Computed values

LiI (P63mc) / HSE06 / computed smallest direct gap: 5.362 eV; vs experiment: LiI (P63mc): optical gap 6.12 eV (film, exciton spectrum)